Calculated properties

compound; symmetry; case; functional; remark; calculated band gap [eV]; expt.
rhombohedral Al4PBiSb2; R3m; -; DFT-HSE06; -; 0.43; -
Ca2Zn5O7; R3m; -; DFT-PBEsol; -; 0.90; -
CdAl4P4S; R3m; -; DFT-HSE06; -; 2.45; -
tetragonal FePt2Hg; P4/mmm; lattice fixed to that of FePt2Zn; r2SCAN+rVV10; -; 0.00; -
Mg2LiGaS4; I-42m; -; DFT-HSE06; -; 4.40; -
monoclinic Ca2AlIn3O8; Pm; -; DFT-HSE06; -; 4.00; -
tetragonal ScZr2MgN; P4/mmm; lattice fixed to that of ScZr2ZnN; DFT-HSE06; -; 0.00; -
orthorhombic Mo2CSi; Pmm2; -; rMS-RPBEl; -; 0.00; -
rhombohedral SnGeSb2Se5; R3m; -; DFT-HSE06; -; 0.16; -
CoNiRu4; P4/mmm; -; PBEsol+DMFT; -; 0.00; -
tetragonal strontium selenate (SrSeO4); I4_1/a; -; DFT-HSE06; -; 5.86; -
orthorhombic BaSr3SbBr5; Imm2; -; DFT-HSE06; -; 2.11; -
trigonal LaPbSbO6; P312; biaxially strained by -1% in the (11-20) plane; DFT-HSE06; -; 3.72; -
BiSeCl; P63mc; -; DD-RSH-CAM; -; 2.31; -
rhombohedral KHCl2; R-3m; lattice fixed to that of TlHCl2; WC; -; 5.49; -
vacancy-ordered double perovskite rubidium hexachlorostannate; Fm-3m; uniaxial [001] strain of -1%; GW (G0W0 from HSE06); -; 5.64; unstrained Rb2SnCl6 (Fm-3m): optical gap = 4.42 eV (powder, diffuse reflectance)
CaCdF4; P4/mmm; 1 + 1 superlattice; WC+SOC; -; 4.13; -
orthorhombic Mo2VN3; Amm2; -; DFT-HSE06; -; 0.00; -
monoclinic magnesium tetraphosphide (MgP4); P2_1/c; -; AM05; -; 0.44; -
V2In; I4/mmm; +1.5% uniaxial strain along [001]; HISS; -; 0.00; -
SrHfO3; Cmcm; -; DD-r2SCANH; -; 6.70; SrHfO3 (cubic perovskite, Pm-3m): band gap = 6.1 eV
orthorhombic Sr2SnO3Se; Ama2; -; evGW0@r2SCAN; -; 4.21; -
CaAl3Au4; P4/mmm; on the lattice of CaMg3Au4; HISS+SOC; -; 0.00; -
tetragonal ordered Sc0.5In0.5N; P-4m2; uniaxial [001] strain of +0.75%; DFT-HSE06; -; 2.28; -
YScIn2N4; Pmm2; -1% uniaxial strain along [001]; DFT-PBEsol; -; 1.47; -
CsHF; C2/m; +0.75% uniaxial strain along [100]; DFT (LDA); doubtful: it relaxed to a cell whose proportions differ from the given one's by over 8%; 5.63; -
rhombohedral Li2AgBiF6; R3; -; DFT-HSE06; -; 5.32; -
monoclinic Ta2WO8; Cm; +2.25% biaxial strain parallel to (001), zero out-of-plane strain; DFT-r2SCAN; -; 1.72; -
cubic IrRe3; Pm-3m; -; DFT-HSE06; -; 0.00; -
Mg2CdSe2Te; Cmc21; -3% uniaxial strain along [100], other dimensions held; DFT-HSE06; -; 2.78; -
rutile-type ruthenium dioxide; -; biaxially strained by -2.25% in the (001) plane; DFT-HSE06; -; 0.00; unstrained RuO2 (P42/mnm): band gap = 0 eV (a metal, no gap)
full-Heusler VRu2Si; -; external pressure of 7.5 GPa; DFT-HSE06; not the ground state; 0.00; -